Computed values

Task: estimate the r²SCAN result for Ba3AlO5 (space group I4/mcm).
Answer: calculated energy band gap 0.0 eV

Task: estimate the r²SCAN result for La2PtCu (space group Amm2).
Answer: average volume per atom 25 Å3/atom

Task: estimate the PET-MAD-S 1.6 (machine-learned potential) result for Al2Se5 (space group I4/m) (-1% uniaxial strain along [100]).
Answer: elastic strain energy 0.428 meV per atom and uniaxial tensile stress (negative in compression) -0.531 GPa

Task: estimate the r²SCAN result for YInGa2N4 (space group I-4).
Answer: lowest optical-branch frequency at the BZ center (negative for an imaginary mode) 154.3 1/cm, average electronic part of the relative permittivity 6.360 and orientationally averaged refractive index in the long-wavelength limit 2.522

Measurements on unstrained SrCO3 (Pnma) find a volume of 12.95 Å³/atom (diffraction).
Task: estimate the r²SCAN result for SrCO3 (strontium carbonate) (space group R3m) (+1.5% strain applied along the [0001] axis).
Answer: average volume per atom 13 Å3/atom

Q: What does r2SCAN+SOC give for Ti4RhPd (space group P4/mmm)?
A: The average volume per atom is 16 Å3/atom.

Task: estimate the GGA-PBEsol result for Mg3Y6Cu2Ni (space group Cmmm) (-0.5% (010) biaxial strain) (remark: without LO-TO splitting).
Answer: highest phonon wavenumber at q = 0 (without LO–TO splitting) 224 1/cm

Q: What does HSEsol give for KGaSiSeS3 (space group P1)?
A: The elastic-constant Debye temperature TD is 209.7 K.

Q: What does r²SCAN give for Sn5GeSi3C3 (space group Cm) (-1% biaxial strain in the (010) plane)?
A: The average volume per atom is 20 Å3/atom.

Q: What does GGA-PBEsol give for TaWTiC3 (space group R3)?
A: The lowest optical-branch frequency at the BZ center (negative for an imaginary mode) is 140.7 1/cm.

Q: What does r²SCAN give for ScZr4Mg (space group Cmmm) (remark: without LO-TO splitting)?
A: The highest phonon wavenumber at q = 0 (without LO–TO splitting) is 257 1/cm.

Q: What does MACE-MPA-0+D3(BJ) (machine-learned potential) give for Sr2Sc2O2S3 (space group C2/m)?
A: The heat of formation is -2.7 eV per atom.

Q: What does GGA-PBEsol give for KNaYScS4 (space group P2/m)?
A: The calculated lowest direct band-gap energy E_dir is 1.821 eV.

In the lab, Cs2SiP2 (Ibam) shows a volume of 32.66 Å³/atom (diffraction).
Task: estimate the PET-OMAD-S+D3(BJ) (machine-learned potential) result for Cs2SiP2 (space group Ibam).
Answer: average volume per atom 30 Å3/atom

Q: What does r²SCAN give for BaLaZr2O6 (space group P4/mmm) (on the lattice of BaLaTi2O6)?
A: The calculated energy band gap is 0.0 eV.

Task: estimate the MACE-MPA-0 (machine-learned potential) result for ZrRhAuZn (space group I-4m2).
Answer: bulk modulus K 160 GPa

Task: estimate the GGA-PBEsol result for Zr2TiPtSi4 (space group Pm) (constrained to the Zr2TiNiSi4 lattice).
Answer: ⟨dNN⟩ 2.496 Å and avg. NN distance at the Pt site (10 neighbors) 2.658 Å

Task: estimate the MACE-MPA-0 (machine-learned potential) result for Zn2Sb2O7 (space group C2/m).
Answer: bulk modulus K 75 GPa

Q: What does HSE give for Na2Cu2ZrS4 (space group C2/m)?
A: The lowest optical-branch frequency at the BZ center (negative for an imaginary mode) is 65.88 1/cm.

Q: What does rVV10 give for SnCdSe2 (space group P6_3mc)?
A: The heat of formation is -0.4 eV per atom.

Q: What does BEEF-vdW give for ordered Sr0.5Ca0.5Ir2Ge2 (space group Cmmm) (+0.5% (001) biaxial strain)?
A: The average volume per atom is 19 Å3/atom.

Q: What does PBEsol+D3 give for BaGeS2 (space group Pm)?
A: The heat of formation is -1.5 eV per atom.

Task: estimate the HSE result for HfPtGe (space group P-62m).
Answer: density of states within about 0.2 eV of the Fermi energy 0.253 states/eV per atom

Task: estimate the LDA result for W3Mo5 (space group Im-3m) (on the lattice of Nb3Mo5).
Answer: calculated energy band gap 0.0 eV